DFT results

Compound & Space group & System & Functional & Remark & Result & expt. \\
\hline
monoclinic Al$_4$SbPAs$_2$ & Pm & - & PBEsol & - & theoretical largest spacing between adjacent energy levels near the Fermi level 0.560 eV; theoretical energy separation between the highest filled and lowest empty states 0.560 eV & - \\
trigonal InGaSb$_2$ & P3m1 & - & PET-OMat-S (machine-learned potential) & - & V/N 33.4 Å³/atom & - \\
Ga3AlO6 & Cm & - & MACE-MPA-0 (machine-learned potential) & - & V/N 10.7 Å³/atom & - \\
rhombohedral carbon & R$\bar{3}$m & 2D slab, 3-layer slab & rev-vdW-DF2 & - & average nearest-neighbor distance 1.423 Å; vertical distance between the top and bottom atoms 6.814 Å; average interlayer spacing 3.407 Å & - \\
SnSe2 & Fd-3m & - & PET-MAD-S 1.6 (machine-learned potential) & - & polycrystalline longitudinal elastic wave velocity v$_l$ 3.494 km s⁻¹; transverse elastic wave velocity in the polycrystal 1.991 km s⁻¹; Θ$_D$ (elastic) 219.5 K & SnSe2 (1T, CdI2-type, P-3m1): Debye temperature = 180 K (powder, calorimetric, low-temperature heat capacity) \\
hexagonal WTiSi$_2$ & P$\bar{6}$m2 & (010) facet, film 8.9 angstroms in thickness & BLYP & doubtful: it includes the strain energy of another functional's geometry & surface energy per unit area 1.39 J m-2 & - \\
mohite (dicopper tin trisulfide) & - & (010) facet, film 16.9 angstroms in thickness & PBE & - & conduction band minimum below the vacuum level 4.76 eV & - \\
rhombohedral PbSiCTe & R3m & 2D slab, 2-layer slab & r²SCAN+rVV10 & - & energy of cleavage 0.21 J m-2 & - \\
orthorhombic Pt$_4$SiGe & Cmmm & neutral Pt-on-Si antisite, supercell size: 24 atoms & PBE & - & near-Fermi-level density of states (DOS, window half-width ≈ 0.4 eV) 0.395 states/eV per atom & - \\
Fe$_3$Pt & - & (111)-oriented film, ≈9 Å thick, Fe → Os substitution at the outermost Fe sites & r2SCAN & - & net spin moment 1.16 μB per atom & - \\
trigonal MgZnO$_2$ & P3m1 & - & PBE & - & a-axis lattice constant 3.298 Å; c-axis length 5.202 Å & - \\
Nb2Si3C5 & Imm2 & - & r²SCAN+rVV10 & - & V/N 11.8 Å³/atom & - \\